| Crystal | Symmetry | Case | experimental value | Method | Remark | Electron affinity [eV] |
|---|---|---|---|---|---|---|
| caesium chloride | - | thin (110)-oriented layer, about 8 Å thick, with Ag for the outermost Cs | - | PBE0@PBE | - | 5.50 |
| h-gallium(II) telluride | - | two-dimensional (2D) nanosheet, 2 layers | - | PBE+D3 | - | 4.03 |
| Cd3Zn2S5 | Cm | (010) surface, 6.0 Å film | - | DFT-PBEsol | - | 4.07 |
| rocksalt sodium bromide | - | (001) surface, 14.8 Å film | NaBr (Fm-3m): electron affinity = 0.4 eV (experimental parameter quoted from the review by Poole et al.) | DFT-r2SCAN | - | 1.57 |
| GeSiO4 | Cmmm | (100) surface, 9.2 Å film | - | r²SCAN+D3(BJ)-ATM | - | 4.71 |
| Na2PdC2 | P-3m1 | (11-20) surface, 8.9 Å film | - | DFT-PBEsol | - | 3.15 |
| Ga3N2As | Imm2 | (100) surface, 5.1 Å film | - | DFT (LDA) | - | 4.46 |
| WMo2S3Se3 | Cm | two-dimensional (2D) nanosheet, 2 layers | - | DFT-PBE | doubtful | 3.79 |
| platinum(IV) oxide | P63mc | two-dimensional (2D) nanosheet, 4 layers | - | PBE+D3(BJ) | doubtful | 5.49 |
| m-lithium metazirconate | - | (010) surface, 9.1 Å film | - | DFT-PBEsol | - | 2.44 |
| thortveitite-type Cd2As2O7 | C2/m | (110) surface, 16.7 Å film | - | DFT-PBEsol | - | 5.67 |
| α-V2O5 | Pmmn | (010) surface, 5.8 Å film | V2O5 (Pmmn): electron affinity = 6.46 eV | DFT-r2SCAN | - | 5.17 |
| SnGeS2 | - | two-dimensional (2D) nanosheet | - | PBE0@PBE | - | 3.33 |
| PdSeO3 | P21/m | sheet, 1 layer | - | DFT (LDA) | - | 4.44 |
| dibarium stannate | I4/mmm | (001) surface, 13.4 Å film | - | DFT-PBE | - | 1.40 |
| beta-trisilicon tetranitride | P63/m | (0001) surface, 4.4 Å film | Si3N4 (amorphous): electron affinity = 2.1 eV | DFT-PBEsol | - | 4.69 |